Calculated properties

Task: estimate the revPBE result for PtTiSi [F-43m].
Answer: mean Fermi velocity 1.798 10⁵ m/s and largest spin moment on one atom 0.078 μB

Task: estimate the GGA-PBE result for B2 IrAl [Pm-3m].
Answer: mean Fermi velocity 4.395 10⁵ m/s, shear modulus (Hill average) 89.01 GPa, Young's modulus (Hill average) 236.6 GPa, elastic constant C11 300.0 GPa, elastic constant C12 195.6 GPa and elastic constant C44 127.2 GPa

Q: What does GGA-PBE give for GeSb (germanium antimonide) [Fm-3m]?
A: The mean Fermi velocity is 13.82 10⁵ m/s, the shear modulus (Hill average) is 30.00 GPa, the Young's modulus (Hill average) is 77.00 GPa, the elastic constant C11 is 145.2 GPa, the elastic constant C12 is 16.30 GPa and the elastic constant C44 is 16.95 GPa.

Task: estimate the RPBE result for TiVSi2 [Cmmm] (at 4 GPa) (remark: doubtful).
Answer: mean Fermi velocity 3.328 10⁵ m/s

Task: estimate the GGA-PBE result for SiPb [P63/mmc] (remark: doubtful).
Answer: mean Fermi velocity 8.656 10⁵ m/s

Task: estimate the GGA-PBE result for Sn2GePb [P-4m2] (remark: doubtful).
Answer: mean Fermi velocity 6.017 10⁵ m/s

Q: What does GGA-PBE give for delta-tungsten mononitride (+2% biaxial strain in the (0001) plane)?
A: The mean Fermi velocity is 6.860 10⁵ m/s, the energy relative to the unstrained cell is 14.20 meV/atom and the mean in-plane stress, positive in tension is 11.63 GPa.

Q: What does r²SCAN give for 1T-GeSe2 [P-3m1] (on the lattice of SnSe2)?
A: The mean Fermi velocity is 2.888 10⁵ m/s.

Task: estimate the LDA result for Li2InPb [Fm-3m] (remark: doubtful).
Answer: mean Fermi velocity 12.05 10⁵ m/s

Task: estimate the PBEsol+D3(BJ) result for CuAu [P4/mmm] (on the lattice of CuIn) (remark: doubtful).
Answer: mean Fermi velocity 9.322 10⁵ m/s

Task: estimate the LDA result for NbTiSi2 [Cmmm] (on the lattice of HfTiSi2) (remark: doubtful).
Answer: mean Fermi velocity 4.039 10⁵ m/s

Q: What does LDA give for Cd2Bi [P6/mmm] (on the lattice of In2Bi)?
A: The mean Fermi velocity is 8.323 10⁵ m/s.

Q: What does PBE+D3(BJ) give for TiSe2 (titanium diselenide) [P-3m1] (on the lattice of HfSe2)?
A: The mean Fermi velocity is 2.586 10⁵ m/s, the shear modulus (Hill average) is 15.91 GPa, the Young's modulus (Hill average) is 34.17 GPa, the elastic constant C11 is 72.90 GPa, the elastic constant C12 is 6.85 GPa and the elastic constant C13 is -0.89 GPa.
When unstrained TiSe2 (P-3m1) is measured, the C11 is 120 GPa and the C12 is 42 GPa.

Q: What does r²SCAN give for CsCl-type TiFe?
A: The mean Fermi velocity is 5.314 10⁵ m/s.

Task: estimate the LDA result for AgIn3 [Immm] (remark: doubtful).
Answer: mean Fermi velocity 11.06 10⁵ m/s

Task: estimate the rev-vdW-DF2 result for ZnAl [Fd-3m].
Answer: mean Fermi velocity 13.57 10⁵ m/s

Task: estimate the PW91 result for simple cubic germanium (remark: doubtful).
Answer: mean Fermi velocity 13.88 10⁵ m/s

Q: What does GGA-PBE give for NiCu [Cmmm]?
A: The mean Fermi velocity is 3.543 10⁵ m/s.

Task: estimate the GGA-PBE result for LiBi [P4/mmm] (at 2 GPa).
Answer: mean Fermi velocity 14.42 10⁵ m/s

Q: What does GGA-PBE give for L12 LuAl3 [Pm-3m] (remark: doubtful)?
A: The mean Fermi velocity is 6.906 10⁵ m/s.

Q: What does r²SCAN give for BiSb (bismuth antimonide) [P4/mmm] (started as Pm) (remark: doubtful)?
A: The mean Fermi velocity is 13.27 10⁵ m/s.

Q: What does r2SCAN+D3(BJ) give for Ba2C [R-3m]?
A: The mean Fermi velocity is 1.599 10⁵ m/s.

Task: estimate the GGA-PBE result for NbWMo [P3m1] (-3% biaxial strain in the (0001) plane, other dimensions held).
Answer: mean Fermi velocity 8.138 10⁵ m/s

Q: What does r²SCAN give for NiCu3 [Pmmm]?
A: The mean Fermi velocity is 5.172 10⁵ m/s.